According to DFT-PBE, a sheet of VNBr (on the lattice of NbNBr) (remark: doubtful) has a work function Φ of 5.02 eV.
At the DFT-PBEsol level, iron(II) fluoride [P42/mnm] (-2% uniaxial strain parallel to [110]) (remark: not the ground state) shows a unit-cell edge length a of 4.937 Å, a c of 2.879 Å, a density of 4.442 g/cc, a mean nearest-neighbour distance of 2.004 Å, a distance from iron to the closest atom in its first coordination shell of 1.991 Å and a longest Fe–X distance (X = first-shell neighbor) of 2.079 Å. Experimentally, unstrained FeF2 (rutile, P42/mnm) has a = 4.697, c = 3.309 Å and a density of 4.28 g/cm³.
According to rev-vdW-DF2, FeNbSe4 [P-6m2] has a volume of 20.3 Å³/atom.
According to DFT-PBE, smithsonite (ZnCO3) [R-3c] (-1% biaxial strain in the (10-10) plane) has a c of 15.13 Å, a density of 4.303 g/cc, a mean nearest-neighbour distance of 1.459 Å, a distance from zinc to the closest atom in its first coordination shell of 2.117 Å and a longest Zn–X distance (X = first-shell neighbor) of 2.153 Å. Experiment gives unstrained ZnCO3 (smithsonite, R-3c) a = 4.653, c = 15.026 Å and a density of 4.4 g/cm³.
At the DFT-PBE level, PdAg5Sn2 [Pmm2] shows a unit-cell edge length a of 4.808 Å, a lattice constant b of 5.935 Å, a c of 5.271 Å, a density of 9.750 g/cc and a mean nearest-neighbour distance of 2.907 Å.
At the PET-OMAD-S+D3(BJ) (machine-learned potential) level, InGaS2 [P-6m2] shows a ΔHf of -0.64 eV atom⁻¹.
At the DFT (LDA) level, cesium strontium chloride [Cm] (remark: doubtful) shows a hole effective mass (harmonic mean over directions) of 1.950 m_0.
According to DFT-PBEsol, erbium niobate [I-4m2] has a ΔHf of -2.99 eV atom⁻¹.
According to rSCAN, Ni2SeTe [P-6m2] has an average DOS within approximately ±0.2 eV of the Fermi level of 0.576 states/eV per atom and an average Fermi velocity of 4.511 10⁵ m/s.
According to revPBE, cubic barium zirconate (-1.2% uniaxial strain parallel to [111]) has a lowest optical phonon frequency at Γ (imaginary shown as negative) of 96.93 cm-1.
According to DFT-PBE, calcium fluoride [Fm-3m] (+1% biaxial strain parallel to (111), zero out-of-plane strain) has a hole effective mass (harmonic mean over directions) of 1.884 m_0, a strain energy of 1.543 meV per atom and an average in-plane normal stress (+ tensile, − compressive) of 1.619 GPa.
At the RPBE level, InGaTe2 [P4/mmm] shows a volume of 29.8 Å³/atom.
According to DFT-PBEsol, ScIn2AlO6 [R3] has a lowest optical phonon frequency at Γ (imaginary shown as negative) of 156.6 cm-1.
According to GLLB-SC, ScNbO4 [P-4m2] (at 15 GPa) has a calculated minimum direct energy gap of 4.328 eV. In the lab, ScNbO4 (monoclinic wolframite-type, P2/c) at ambient pressure shows a band gap of 4.8 eV (powder, UV-vis diffuse reflectance).
According to DFT-PBEsol, V4AlS8 [F-43m] has an average DOS within approximately ±0.4 eV of the Fermi level of 0.484 states/eV per atom and a max. atomic spin moment ms of 1.056 μB.
According to r2SCAN+D3(BJ), BiSbS3 [Cm] (remark: doubtful: it includes the strain energy of another functional's geometry) has a ΔHf of -0.38 eV atom⁻¹.
At the DFT-PBE level, HfNbN2 [P-6m2] (remark: without LO-TO splitting) shows a highest-frequency Γ mode without LO–TO splitting of 577 cm-1.
According to DFT-PBEsol, CaMgGe [F-43m] (-3% biaxial strain parallel to (111), zero out-of-plane strain) has a strain energy of 16.68 meV per atom and an average in-plane normal stress (+ tensile, − compressive) of -3.662 GPa.
According to GFN1-xTB (tight binding), cubic diamond (carbon) has a G_VRH of 508.3 GPa, a VRH-averaged elastic modulus E of 1156 GPa, an elastic tensor component C11 of 1068 GPa, an elastic tensor component C12 of 261.2 GPa and an elastic tensor component C44 of 593.2 GPa. As measured, C (Fd-3m) has a shear modulus of 535 GPa (diamond), a Young's modulus of 1000 GPa (diamond, 298 K), a C11 of 1076 GPa (diamond, single crystal, 298 K, adiabatic), a C12 of 125 GPa (diamond, 300 K) and a C44 of 576 GPa (diamond, single crystal, 298 K, adiabatic).
According to DFT-PBEsol, YFeSi [P4/nmm] has an average DOS within approximately ±0.2 eV of the Fermi level of 0.915 states/eV per atom.
According to DFT-PBE, Mo3Ti [Pm-3n] (remark: without LO-TO splitting) has a highest-frequency Γ mode without LO–TO splitting of 279 cm-1.
According to DFT-PBE, zinc-blende ZnSe [F-43m] (+1.2% uniaxial strain along [110]) has a hole effective mass (harmonic mean over directions) of 0.220 m_0, a strain energy of 0.640 meV per atom and a σ_uniaxial (tensile > 0) of 0.877 GPa. In experiments on unstrained ZnSe (zincblende, F-43m), the hole mass is 0.6 m_e.
At the DFT-PBEsol level, BaTeF6 [Fdd2] (+1% uniaxial strain along [010]) shows an electron effective mass m* of 3.50 m_0.
According to DFT-r2SCAN, Hf2CN [P4/mmm] (external pressure of 8 GPa) has an average DOS within approximately ±0.2 eV of the Fermi level of 0.197 states/eV per atom and an average Fermi velocity of 9.814 10⁵ m/s.